Calculations on double perovskite Cs2NaLuBr6 with r2SCAN meta-GGA yield a formation energy from the elements of -2.08 eV per atom. Calculations on Rb2AuGaCl6 (Fm-3m, no. 225) with r2SCAN+rVV10 yield a formation energy from the elements of -1.50 eV per atom. Calculations on Cs2AgTaSe4 (C2, no. 5) with r2SCAN meta-GGA yield a formation energy from the elements of -1.15 eV per atom. With DFT (PBE), we obtain for GdAlSi (I41md, no. 109) a formation energy from the elements of -0.63 eV per atom. With r2SCAN meta-GGA, we obtain for FePd2Be3 (P4/mmm, no. 123) a formation energy from the elements of -0.37 eV per atom. Calculations on CeU4N5 (R-3m, no. 166) with r2SCAN meta-GGA yield a formation energy from the elements of -1.55 eV per atom. Calculations on BaPb2F6 (P-3m1, no. 164) with DFT (PBE) yield a formation energy from the elements of -2.74 eV per atom. Calculations on K3U4O12 (P4/nmm, no. 129) with r2SCAN+U yield a formation energy from the elements of -3.17 eV per atom. Calculations on Na3ZnO(PO4) (Pna21, no. 33) with HSE06 hybrid DFT yield a formation energy from the elements of -2.08 eV per atom. Calculations on GdScTa2B6 (Amm2, no. 38) with r2SCAN meta-GGA yield a formation energy from the elements of -0.71 eV per atom. With r2SCAN meta-GGA, we obtain for Na4FeO3 (Pmmn, no. 59) a formation energy from the elements of -1.41 eV per atom. In the lab, Na4FeO3 (Cc) shows a formation enthalpy of -1206 kJ/mol (298 K, acid solution calorimetry). Calculations on CsMn4P3 (P4/mmm) with r2SCAN meta-GGA yield a formation energy from the elements of -0.66 eV per atom. Calculations on SiH3F (P21/c, no. 14) with revPBE+D3 yield a formation energy from the elements of -0.70 eV per atom. Calculations on BeCN2 (P42/mmc, no. 131) with DFT (PBE) yield a formation energy from the elements of -0.46 eV per atom. Calculations on TaFeGe (P4/nmm) with r2SCAN meta-GGA yield a formation energy from the elements of -0.27 eV per atom. With r2SCAN meta-GGA, we obtain for ScTiAl4 (F-43m) a formation energy from the elements of -0.45 eV per atom. Calculations on KTlPb2S3 (C2, no. 5) with r2SCAN+rVV10 yield a formation energy from the elements of -0.72 eV per atom. Calculations on ZrNCl3 (Immm, no. 71) with DFT (PBE) yield a formation energy from the elements of -1.30 eV per atom. With r2SCAN+D4, we obtain for GaTe3Br3 (C2/m, no. 12) (treated as non-magnetic) a formation energy from the elements of -0.48 eV per atom. Calculations on CsCuCl3 (P212121, no. 19) with r2SCAN+rVV10 yield a formation energy from the elements of -1.40 eV per atom. With r2SCAN+D4, we obtain for ZrTeS (P3m1, no. 156) a formation energy from the elements of -1.43 eV per atom. Calculations on Fe3O4 (Imma) with r2SCAN+rVV10 yield a formation energy from the elements of -1.68 eV per atom. Experiment gives Fe3O4 (magnetite, Fd-3m) a formation enthalpy of -1118.4 kJ/mol (298.15 K). Calculations on WSBr (F-43m) with r2SCAN+D4 yield a formation energy from the elements of -0.71 eV per atom. Calculations on RhSbTe (Pca21, no. 29) with r2SCAN meta-GGA yield a formation energy from the elements of -0.56 eV per atom. With r2SCAN meta-GGA, we obtain for FeRuO3F2 (P-1, no. 2) a formation energy from the elements of -1.66 eV per atom. Calculations on LiMn2F6 (C2, no. 5) with r2SCAN+U yield a formation energy from the elements of -2.94 eV per atom. Calculations on MgP4 (P21/c, no. 14) with DFT (PBE) yield a formation energy from the elements of -0.34 eV per atom. With r2SCAN+U, we obtain for AlCrSbO6 (P312, no. 149) a formation energy from the elements of -2.23 eV per atom. Calculations on Ba3HfRe2O9 (Cmmm, no. 65) with r2SCAN meta-GGA yield a formation energy from the elements of -2.76 eV per atom. Calculations on CsNaMn2As2 (P4/nmm, no. 129) with r2SCAN+rVV10 yield a formation energy from the elements of -0.67 eV per atom. Calculations on Fe2BeGe2 (Pnma) with r2SCAN meta-GGA yield a formation energy from the elements of 0.04 eV per atom. Calculations on MnNbI5 (Ama2, no. 40) with r2SCAN+U yield a formation energy from the elements of -0.69 eV per atom.